Computed values

Crystal & Symmetry & Case & Theory & Volume per atom [A^3/atom] & experiment \\
\hline
CdAu2SiTe4 & #121 & - & PBEsol & 30 & - \\
bismuth oxyselenide & #139 & - & HSE06 & 18 & volume = 18.49 Å³/atom (diffraction) \\
sodium ozonide & #4 & - & PBEsol & 13 & NaO3 (Imm2): volume = 13.33 Å³/atom (diffraction) \\
Ru2NiAl3 & P4/mmm & - & r2SCAN & 13 & - \\
CdSiN2 & #122 & under an applied pressure of 4 GPa & r2SCAN+D4 & 11 & - \\
scheelite-type LuVO4 & I41/a & -2.4% biaxial strain in the (110) plane & PBEsol & 11 & unstrained LuVO4 (I41/amd): volume = 12.80 Å³/atom (298 K, diffraction) \\
Zn4HgSe2Te3 & #160 & - & SevenNet-0 (machine-learned potential) & 28 & - \\
AuFeF6 & #148 & (10-10) plane strained biaxially by +0.8% & HSE06 & 15 & - \\
Cu4CsP3 & #166 & - & r2SCAN+D3(BJ)-ATM & 18 & - \\
ZnV4C2S & #187 & - & r2SCAN+SOC & 12 & - \\
Ga3AlP2Sb2 & #5 & (100) plane strained biaxially by -2% & LDA & 23 & - \\
NiAs-type BaO & P63/mmc & -1.2% uniaxial strain along [1-100] & HSE06 & 20 & - \\
MgRh5 & R32 & - & r2SCAN+SOC & 14 & - \\
GaAl3NbZr & #160 & - & PBEsol & 16 & - \\
Cs2PtP2 & Cmcm & - & PBEsol & 31 & - \\
scandium arsenate & #65 & - & r2SCAN & 11 & - \\